Simulation summary

r2SCAN+D4+SOC gives the neutral v_S defect (site 4 of 5) in ordered ZnS₀.₆₂₅Te₀.₃₇₅ (Cm) (32-atom cell, from the pure elements) (remark: doubtful: it includes the strain energy of another functional's geometry) an energy of formation of 4.05 eV.
PET-OMat-S (machine-learned potential) gives a neutral Hf interstitial in SrHfO3 (R-3) (30-atom cell, from the pure elements) an energy of formation of 4.05 eV.
WC gives the K_La defect in As₂LaMg₂ (P3̄m1) (1 in 9) an average DOS within approximately ±0.4 eV of the Fermi level of 0.318 states/eV per atom.
DFT-r2SCAN predicts that Li substituting for Mg in MgZn2S2Te (Imm2) (1 in 5) has an a of 3.895 angstrom, a b of 4.072 angstrom, a c lattice constant of 17.59 angstrom, an average distance from the dopant site to its 4 nearest neighbors of 2.566 angstrom and a relative change in volume per atom of -1.268 %.
DFT-r2SCAN predicts that the (010) surface of Au2Ag3 (Immm) (4.1 Å film) has an E_surf of 1.07 J/m^2.
DFT-PBEsol gives the neutral Ta_Al defect in AlB₈Ta₃ (P6/mmm) (48-atom cell) an average DOS within approximately ±0.4 eV of the Fermi level of 0.265 states/eV per atom.
DFT-PBEsol gives a (110)-oriented surface of Pt₂SrZr (P4/mmm) (12.0 Å film) an E_surf of 1.00 J/m^2.
DFT-PBEsol predicts that a (110)-oriented surface of Ba₃LaS₄ (P2/c) (11.1 Å film) has an E_surf of 0.61 J/m^2.
DFT-PBEsol predicts that a (010) film of MgIn3Sn2 (about 14 Å thick (on the ordered crystal's own axes), with Sb for the outermost Sn) (remark: doubtful) has an average DOS within approximately ±0.2 eV of the Fermi level of 0.390 states/eV per atom.
DFT-HSE06 gives Co₃Ge₄ (C2/m) a volume per atom of 13.6 Å³ per atom.
DFT-PBEsol gives the neutral Oᵢ defect in Fe₇Ni₂Pt₃ (P2/m) (24-atom cell) a largest displacement of a host atom of 0.191 angstrom.
vdW-DF-C09 predicts that ordered BiSbSe₀.₅Te₂.₅ (P2/m) has a formation energy from the elements of -0.21 eV per atom.
DFT-HSE06 gives the neutral Mg_La defect in Cu₂LaMg₆ (P4/mmm) (72-atom cell) an average DOS within approximately ±0.4 eV of the Fermi level of 0.425 states/eV per atom.
DFT-r2SCAN gives the neutral Ir_In defect (12-fold site) in In₄IrPtSc₂ (Amm2) (24-atom cell) an average DOS within approximately ±0.4 eV of the Fermi level of 0.462 states/eV per atom.
optPBE-vdW predicts that the neutral v_Ir defect (12-fold site) in CrIr₂ (P6̄2m) (27-atom cell, Cr-rich) (remark: doubtful: it includes the strain energy of another functional's geometry) has an energy of formation of 1.49 eV.
DFT-PBEsol predicts that ordered In₀.₂Al₀.₈As₀.₂Sb₀.₄P₀.₄ (Imm2) has an orientationally averaged effective hole mass (harmonic average) of 0.311 m0 and a mixing energy relative to InAl₄AsSb₄ and InAl₄AsP₄ in the Imm2 structure of 38.01 meV/atom.
DFT-HSE06 predicts that Cu substituting for Mg in MgY2Te4 (I41/amd) (1 in 4) (remark: doubtful: it includes the strain energy of another functional's geometry) has a substitution energy E_sub of 2.63 eV.
PET-OMat-S (machine-learned potential) gives CrMo₄Ta (P2/m) a volume per atom of 15.5 Å³ per atom.
r2SCAN+SOC gives the Te_Sb defect (site 2 of 2) in BiLa₄Sb₃ (I4/mmm) (1 in 12) a substitution energy E_sub of -1.02 eV.
PET-OMat-S (machine-learned potential) gives NiRhTa₆ (Pm3̄) a formation energy from the elements of -0.19 eV per atom.
SCAN+rVV10 predicts that a neutral N vacancy (site 1 of 4) in Y6ScGaN8 (P2/m) (32-atom cell, from the pure elements) (remark: doubtful: it includes the strain energy of another functional's geometry) has an energy of formation of 3.33 eV.
HISS gives Cl₂F₂Fr₂Hg (I4/mmm) a theoretical direct band gap of 5.458 eV and an orientationally averaged effective hole mass (harmonic average) of 1.698 m0.
DFT-HSE06 gives a neutral S vacancy (site 6 of 6) in MgCd4HgS6 (Cm) (36-atom cell, from the pure elements) an energy of formation of 3.02 eV.
PET-OMat-S (machine-learned potential) gives Be₂Cd₂SSe₄Zn (Cm) a transverse elastic wave velocity in the polycrystal of 2.362 km s⁻¹ and a ΘD (elastic) of 278.4 K.
r2SCAN+SOC predicts that a (001)-oriented surface of N₃NbSr₂ (C2/c) (18.7 Å film) (remark: doubtful: it includes the strain energy of another functional's geometry) has an E_surf of 0.97 J/m^2.
DFT-HSE06 predicts that InS₂Tb (C2/m) has a total magnetic moment per atom of 1.50 Bohr magnetons per atom.
r2SCAN+SOC gives As substituting for Ta in TaPd (P4/nmm) (1 in 16) a substitution energy E_sub of 0.56 eV.
mBEEF predicts that Mo₃Ni₂O₈ (P6₃mc) has a theoretical maximum bandgap in the neighbourhood of the Fermi energy of 1.264 eV and a theoretical HOMO-LUMO gap of 1.264 eV. Experimentally, Mo3Ni2O8 (P63mc) has a band gap of 1.7 eV (polar hexagonal A2Mo3O8 (kamiokite type), single crystal, optical transmittance).
DFT-PBEsol gives AsErPPd (P4/nmm) an average DOS within approximately ±0.4 eV of the Fermi level of 1.653 states/eV per atom, an electron spin polarization in an energy window around EF of -61.53 % and a maximum atom-resolved spin moment of 2.555 μ_B.
HISS predicts that a (001)-oriented surface of Al₂Cr (I4₁/amd) (5.8 Å film) has an average DOS within approximately ±0.2 eV of the Fermi level of 0.328 states/eV per atom, an electron spin polarization in an energy window around EF of -23.55 % and a maximum atom-resolved spin moment of 3.950 μ_B.
DFT-r2SCAN gives a (001)-oriented surface of Hf₂Ir (I4/mmm) (15.6 Å film) a theoretical electronic band gap of 0.00 eV.
DFT-PBEsol gives Zr substituting for Hf (13-fold site) in Hf4Pd (I4/mmm) (1 in 20) an average DOS within approximately ±0.4 eV of the Fermi level of 1.011 states/eV per atom.